Calculations on AuCo2Sn2 (Pmma) with DFT-LDA yield a D(E) averaged from about 0.2 eV below to about 0.2 eV above EF of 0.781 states/eV per atom and a maximum site-projected spin moment of 0.000 μ_B.

With DFT-LDA, we obtain for PtPd3Ni4 (I4/mmm) a D(E) averaged from about 0.2 eV below to about 0.2 eV above EF of 1.631 states/eV per atom, a spin polarization P close to the Fermi level of -63.70 % and a maximum site-projected spin moment of 0.750 μ_B.

Calculations on V4Os3Co (P4/mmm) with r2SCAN meta-GGA (remark: doubtful: it includes the strain energy of another functional's geometry) yield a ΔEf of -0.3 eV atom⁻¹.

Calculations on NaAu3ZrTe4 (Ima2) with WC (remark: doubtful: it includes the strain energy of another functional's geometry) yield a relative energy E_rel (reference: P-43m ordering) of 72.19 meV/atom.

With DFT (PBEsol), we obtain for Ti2InN MAX phase a ΔEf of -1.2 eV atom⁻¹.

With DFT (PBEsol), we obtain for AgZnNbO4 (I-4) (+1.5% (001) biaxial strain, out-of-plane dimension fixed) a strain-induced change in total energy of 2.107 meV/atom and a mean biaxial stress (tension positive) of 1.582 GPa.

With r2SCAN+SOC, we obtain for MgYRh2Si2 (P-3m1) a D(E) averaged from about 0.2 eV below to about 0.2 eV above EF of 0.391 states/eV per atom.

With r2SCAN meta-GGA, we obtain for K3Ag2AuAs2 (P1) an average electron effective mass of 0.27 m₀.

Calculations on PdO2F5 (P1) with rMS-RPBEl yield a D(E) averaged from about 0.2 eV below to about 0.2 eV above EF of 0.671 states/eV per atom.

Calculations on Mg3Si2GeP6 (C2) with r2SCAN meta-GGA (remark: doubtful) yield a hole effective mass mh* harmonically averaged over directions of 0.780 m₀.

With DFT (PBEsol), we obtain for NbCo2 (P63/mmc) (-3% biaxial strain parallel to (10-10)) an atomic volume of 12 Å³ per atom. In the lab, unstrained NbCo2 (Fd-3m) shows a volume of 12.95 Å³/atom (diffraction).

Calculations on Hf2NbSnS8 (P2/m) with r2SCAN meta-GGA yield a D(E) averaged from about 0.4 eV below to about 0.4 eV above EF of 0.264 states/eV per atom.

With DFT (PBEsol), we obtain for Ba2SrCl6 (P-62m) (remark: without LO-TO splitting) a maximum zone-center phonon frequency (no LO-TO splitting) of 228 cm⁻¹.

Calculations on MnIr2Al (P4/mmm) with PET-OMat-S (machine-learned potential) yield an atomic volume of 14 Å³ per atom.

With DFT (PBEsol), we obtain for ZrRuSi (Imm2) a ΔEf of -0.7 eV atom⁻¹.

With r2SCAN+D3(BJ), we obtain for C6H9BrN2Se2 (C2/c) (remark: doubtful: the cell isn't fully relaxed) a hole effective mass mh* harmonically averaged over directions of 2.958 m₀.

With N12, we obtain for Cs2Mg2KTlTe4 (Cm) (strained +4.5% in shear between [100] and [010]) an average electron effective mass of 0.39 m₀.

Calculations on NbMoIr6 (P-6m2) (uniaxial strain ∥ [1-100]: +1.6%) with r2SCAN meta-GGA yield a lattice constant a of 5.595 Å, a cell length c of 4.408 Å, a density of 18.84 g/cm3, a mean nearest-neighbour distance of 2.717 Å, a shortest bond length from Ir to its first coordination sphere of 2.703 Å and a first-shell Ir bond distance (max.) of 2.857 Å.

With SCAN+rVV10, we obtain for C4H4Cl2HgN2O (P21/c) (under an applied pressure of 1.5 GPa) an average electron effective mass of 1.78 m₀.

Calculations on NaLi2Rh3S6 (R-3) (-0.8% uniaxial strain along [0001]) with DFT (PBEsol) yield an atomic volume of 16 Å³ per atom.

Calculations on Cs2RbTl3I6 (C2/m) (-3.6% biaxial strain parallel to (001)) with PBE0 yield a theoretical lowest direct bandgap of 4.616 eV.

Calculations on KScSeTe (R3m) with vdW-DF3-opt2 (remark: doubtful: it includes the strain energy of another functional's geometry) yield a ΔEf of -1.5 eV atom⁻¹.

With HSE06 hybrid DFT, we obtain for GdAg2In (Fm-3m) (strained +4.5% in shear between [110] and [001]) a theoretical band gap of 0.0 eV.

With r2SCAN meta-GGA, we obtain for wolframite-type nickel molybdate an atomic volume of 11 Å³ per atom.

Calculations on Cs3BiAs6Se12 (P-3) with r2SCAN+rVV10 yield a theoretical lowest direct bandgap of 2.034 eV.

Calculations on In2Si2O7 (Fd-3m) (+2% biaxial strain in the (001) plane, other dimensions held) with GAM yield an average electron effective mass of 0.25 m₀.

Calculations on NiCu6In (P-6m2) with r2SCAN meta-GGA yield a D(E) averaged from about 0.2 eV below to about 0.2 eV above EF of 0.405 states/eV per atom.

With AM05, we obtain for In3Sb2As (I4/mmm) a D(E) averaged from about 0.2 eV below to about 0.2 eV above EF of 0.554 states/eV per atom.

With LAK, we obtain for TlHgNO3Cl2 (P63/mmc) a theoretical lowest direct bandgap of 3.612 eV.

Calculations on zinc sulphide (ZnS) (P63mc) (under an applied pressure of 10 GPa) with DFT (PBEsol) yield an average electron effective mass of 0.19 m₀. Experimentally, ZnS (phase not stated) at ambient pressure has an electron mass of 0.28 m_e (at Γ).

Calculations on Lu3IrCo2 (P-3m1) (on the lattice of Sc3IrCo2) with DFT (PBEsol) yield a net spin moment of 0.0 μ_B/atom.

With r2SCAN meta-GGA, we obtain for ordered Hf0.5Ti1.5Sn (P3m1) a D(E) averaged from about 0.4 eV below to about 0.4 eV above EF of 0.738 states/eV per atom and a relative energy E_rel (reference: P-6m2 ordering) of -34.08 meV/atom.